Calculated properties

Formula, Symmetry, System, Method, Remark, Result, measured
Mg₃Cd₅Se₂Te₆, No. 160, "neutral vacancy on the selenium sublattice (next to 4 Cd), 48-atom supercell, elemental reference states", DFT-LDA, -, formation energy 2.71 eV, -
4H-SnS2, P63mc, "sheet, 2 layers", PBE+D3(BJ), -, mean distance to the nearest neighbour 2.584 Å; height between the outermost atoms 8.817 Å; mean spacing of the layers 5.852 Å, -
β-InSe, -, -, r²SCAN+D3(BJ)-ATM, -, formation energy -0.67 eV/atom, InSe (phase not stated): formation enthalpy = -118 kJ/mol (298.15 K)
SbGaSe2Te, Cm, "sheet, 1 layer", PBE+D3(BJ), -, cleavage energy 0.28 J/m2, -
Al₇P₃Sb₂As₂, No. 1, -, PBE+D3, doubtful: it includes the strain energy of another functional's geometry, formation energy -0.43 eV/atom, -
MoCu₂Al, No. 123, "(110) slab, d_slab = 5.9 Å", DFT (PBE), -, surface energy 1.78 J/m2, -
Si₂GeSn, No. 115, "aluminum atom occupying a silicon lattice site, 1 out of 16", PET-OMAD-S (machine-learned potential), -, substitution energy 0.14 eV, -
SrCaAu₄O₈, No. 82, "chlorine atom occupying an oxygen lattice site (site 2 of 2), doped with 6.25% chlorine", PBE+D3, "doubtful: the moment doesn't fit the electron count, so bands are partly filled on this k-mesh", net spin moment of the cell 0.831 μB; largest spin moment on one atom 0.191 μB, -
In₃Ga₂As₅, No. 8, "neutral vacancy on the gallium sublattice (site 2 of 2), cell size N_atoms = 30", DFT (PBE), -, mean outward shift of the defect site's first shell of neighbours -0.231 Å; largest shift of a host atom 0.387 Å, -
GaBi, P4/nmm, -, DFT-LDA, doubtful, density of states within about 0.2 eV of the Fermi level 0.240 states/eV per atom, -
YAlO₃, No. 167, -, DFT-LDA, -, volume 9.7 Å³/atom, YAlO3 (P63/mmc): volume = 12.34 Å³/atom (diffraction)
NbTiO₄, No. 65, "(100) slab, d_slab = 6.6 Å", DFT (PBEsol), -, density of states within about 0.2 eV of the Fermi level 0.460 states/eV per atom, -
BaSrTiO₄, No. 107, "(100) slab, d_slab = 7.9 Å", DFT (PBEsol), -, ionization energy 3.80 eV, -
Fe₂Co₂Ni, No. 12, "(001) slab, d_slab = 10.9 Å", vdW-DF-C09, -, work function 3.97 eV, -
hexagonal perovskite RbNiCl₃, -, "neutral vacancy on the nickel sublattice, cell size N_atoms = 30", DFT (PBEsol), -, theoretical widest gap near the Fermi level 0.479 eV; theoretical gap between filled and empty levels 0.018 eV, -
Si₃N₄, -, "(0001)-oriented film, thickness ≈ 7 Å", DFT (PBEsol), -, electron affinity 3.92 eV, -
Hf₃ZrTi₂N₆, No. 12, -, SevenNet-0 (machine-learned potential), -, volume 11.2 Å³/atom, -
PbCdSSe, No. 160, "neutral vacancy on the lead sublattice, cell size N_atoms = 28", hybrid DFT (HSE06), -, theoretical widest gap near the Fermi level 1.712 eV; theoretical gap between filled and empty levels 0.082 eV; largest spin moment on one atom 0.346 μB, -
Hf3TiS8, P2/m, "sheet, 2 layers", SevenNet-0+D3(BJ) (machine-learned potential), -, cleavage energy 0.45 J/m2, -
TiVMnCo, No. 99, -, DFT (PBEsol), -, volume 12.1 Å³/atom, -
A15 Nb₃Ge, -, -, r²SCAN+rVV10, doubtful, density of states within about 0.4 eV of the Fermi level 0.991 states/eV per atom, -
theta-TaN, P-6m2, -, rev-vdW-DF2, -, density of states within about 0.2 eV of the Fermi level 0.035 states/eV per atom, -
GaAlP2, R3m, "neutral Al vacancy, 28-atom cell", DFT (PBEsol), "doubtful: the moment doesn't fit the electron count, so bands are partly filled on this k-mesh", net spin moment of the cell 1.222 μB; largest spin moment on one atom 0.189 μB, -
Ti₃MoSi₄, No. 47, "-1.5% biaxial strain in the (010) plane, indexed on the ordered cell", DFT (r2SCAN), -, density of states within about 0.4 eV of the Fermi level 0.541 states/eV per atom, -